r2SCAN meta-GGA gives hexagonal ScCo₃B₂ (space group P6/mmm, hexagonal) (+2% uniaxial deformation along [112̄0]) a density of electronic states g(E) within roughly 0.2 eV on either side of the Fermi level of 0.510 states/eV per atom, an E_strained − E_unstrained of 3.596 meV/atom and a tension-positive uniaxial stress of 5.720 GPa. r2SCAN+D3(BJ) predicts that monoclinic HfZrSnS₆ (space group Cm, monoclinic) (under biaxial strain of +1% in the (001) plane) has a largest Zr–ligand distance in the first coordination shell of 2.663 Å and a strain component in the direction normal to (001) of -0.613 %. DFT-LDA gives GeSH2 (space group Cm) an atomic volume of 16.7 Å3/atom. DFT (PBEsol) predicts that tetragonal Cu₂GaBTe₄ (space group I4̄, tetragonal) (remark: doubtful) has a static dielectric constant κ of 14.4. r2SCAN meta-GGA gives cubic Hf₃NbCN₃ (space group Pm3̄m, cubic) a density ρ of 12.21 g/cm³, a mean nearest-neighbour distance of 2.263 Å, a cell parameter a of 4.527 Å and an average distance from the Nb site to its 6 nearest neighbors of 2.263 Å. rigid-ion Morse (force field) gives LiNbO3-type MgTiO₃ (space group R3c, rhombohedral) an atomic volume of 10.3 Å3/atom. Experimentally, MgTiO3 (R-3) has a volume of 10.26 Å³/atom (diffraction). optB88-vdW+U gives triclinic MnPtO₄ (space group P1̄, triclinic) a total magnetic moment per atom of 0.00 μB/atom. PET-OMat-S (machine-learned potential) predicts that orthorhombic SnSi₄ (space group Imm2, orthorhombic) has an orientation-averaged phonon thermal conductivity at 300 K of 34.88 W/m-K and a directionally averaged lattice thermal conductivity at 300 K without isotope scattering of 37.57 W/m-K.